Computed values

InCuTiCl₆ (space group P312); r2SCAN; ΔEf -1.33 eV/atom
TaTi₂ (space group Cmmm); SevenNet-l3i5 (machine-learned potential) (remark: doubtful: it relaxed to a cell whose proportions differ from the given one's by over 8%); ΔEf 0.05 eV/atom
CaIn₂Bi (space group P4/mmm); WC; ΔEf -0.44 eV/atom
NiNb₂O₆ (space group P4₂/mnm); N12 (remark: doubtful: it includes the strain energy of another functional's geometry); ΔEf -2.18 eV/atom
CsGeSbI₆ (space group P312); r2SCAN+D3(BJ) (remark: doubtful: it includes the strain energy of another functional's geometry); ΔEf -0.89 eV/atom
wurtzite SiC, starting prototype: wurtzite; PBEsol; ΔEf -0.27 eV/atom; vs observed: SiC (β, cubic, F-43m): formation enthalpy = -65.3 kJ/mol (298 K)
antifluorite K₂ReCl₆ (space group Fm3̄m); MACE-MPA-0 (machine-learned potential) (remark: not the ground state); ΔEf -1.41 eV/atom; vs observed: formation enthalpy = -1312 kJ/mol (cubic, 298 K)
Cs₂SnCl₃Br (space group I4mm); PBEsol; ΔEf -1.61 eV/atom
LiCd2GaTe4 (space group I-42m); PBEsol; ΔEf -0.49 eV/atom
Ir₃Rh₃Pt₂Al₈ (space group Fmm2), Fmm2 configuration, 57% heteroatomic pairs; PBEsol; ΔEf -0.99 eV/atom
ScCoC₂ (space group Amm2); MACE-MPA-0 (machine-learned potential); ΔEf -0.38 eV/atom
CsIn₄I₅ (space group R3̄m); WC; ΔEf -0.99 eV/atom
Pt₂CoAl₃ (space group P4/mmm); PET-OMat-S (machine-learned potential); ΔEf -0.82 eV/atom
SrAg2GeO4 (space group I222); HSE06 (remark: doubtful: it includes the strain energy of another functional's geometry); ΔEf -1.47 eV/atom
CaTiIrAl (space group P4/nmm); SCAN+rVV10; ΔEf -0.43 eV/atom
In₅N₂As₂Sb (space group R3m); PET-OMAD-S (machine-learned potential); ΔEf 0.15 eV/atom
MgCd₃Zn₂S₆ (space group P3m1); HSE06; ΔEf -0.92 eV/atom
chalcostibite CuSbS₂ (space group Pnma); LDA (remark: doubtful: it includes the strain energy of another functional's geometry); ΔEf -0.35 eV/atom; vs observed: formation enthalpy = -126.9 kJ/mol (powder, 298 K, EMF with a Cu+ solid electrolyte)
Mg₃S₂Te (space group P6₃mc); LDA (remark: doubtful: it includes the strain energy of another functional's geometry); ΔEf -1.24 eV/atom
La₂OsIrSi₄ (space group Amm2); vdW-DF-C09 (remark: doubtful: it includes the strain energy of another functional's geometry); ΔEf -0.83 eV/atom
BaLaTi₂S₅ (space group P4/mmm); r2SCAN; ΔEf -1.99 eV/atom
Ta₂Mo₅ (space group R3̄m); PET-OMat-S (machine-learned potential); ΔEf -0.14 eV/atom
WPd2Pt (space group I4/mmm); WC (remark: doubtful: it includes the strain energy of another functional's geometry); ΔEf -0.16 eV/atom
La₃O (space group P6₃22); optPBE-vdW; ΔEf -1.45 eV/atom
Pb₂Hg₃S₄Se (space group R3m); PET-MAD-S 1.6 (machine-learned potential); ΔEf -0.33 eV/atom
Na₅InF₈ (space group R3̄m); SCAN (remark: doubtful: it includes the strain energy of another functional's geometry); ΔEf -2.93 eV/atom
Mn₂Al (space group I4/mmm); optPBE-vdW; ΔEf -0.28 eV/atom
In₆N₂P₃Sb (space group Pm); LDA (remark: doubtful: it includes the strain energy of another functional's geometry); ΔEf -0.02 eV/atom
HgZn₆S₇ (space group R3m); optB88-vdW (remark: doubtful: it includes the strain energy of another functional's geometry); ΔEf -0.87 eV/atom
Be2Zn3SSe4 (space group R3m); PBEsol; ΔEf -0.70 eV/atom
Sc₂SSe₂ (space group R3m); LDA; ΔEf -1.89 eV/atom
MoZrVTe₆ (space group Cm); r2SCAN+rVV10; ΔEf -0.49 eV/atom